orthorhombic Eu3S9Sb4 (Pnma, no. 62) | r²SCAN0 | volume per atom: 24.8 Å3/atom; vs experiment: volume 24.77 Å³/atom (diffraction)